Computed values

compound	symmetry	system	theory	result	experiment
tetragonal Ba2 Lu1 O6 Ru1	P4/mmm, No. 123	-	PBEsol	volume 14.1 Å³ per atom	Ba2 Lu1 O6 Ru1 (Fm-3m): volume = 14.15 Å³/atom (diffraction)
Ca2MgAg4Al3	P-4m2	-	MACE-MPA-0 (machine-learned potential)	arithmetic mean of the Voigt and Reuss shear moduli 15.26 GPa; VRH Young's modulus 41.87 GPa; C11 68.22 GPa; C12 40.54 GPa; C13 51.39 GPa; C33 70.07 GPa	-
tetragonal O1 Pt2 Zr2	P4/mmm, No. 123	-	SCAN	average DOS within approximately ±0.2 eV of the Fermi level 0.659 states/eV per atom	-
cubic Sn1 Ti3	Pm-3m, No. 221	-	r2SCAN	average DOS within approximately ±0.2 eV of the Fermi level 1.226 states/eV per atom; arithmetic mean of the Voigt and Reuss shear moduli 50.00 GPa; VRH Young's modulus 131.9 GPa; C11 144.7 GPa; C12 109.5 GPa; C44 97.20 GPa	-
LiBa2CuAs2	P-6m2	-	r2SCAN	bulk modulus K 47 GPa	-
orthorhombic S1 Te2 Zn3	C222, No. 21	-2.25% (001) biaxial strain	r2SCAN	strain energy 8.300 meV/atom; mean in-plane normal stress in the tension-positive convention -2.544 GPa	-
hexagonal Ag2 Ba1 Si1	P6_3/mmc, No. 194	-	vdW-DF3-opt2	theoretical band-gap energy 0.00 eV	-
YGeTaO6	P42nm	-	PBEsol	hole effective mass (harmonic mean over directions) 2.361 mₑ; arithmetic mean of the Voigt and Reuss shear moduli 90.85 GPa; VRH Young's modulus 237.2 GPa; C11 266.2 GPa; C12 173.9 GPa	-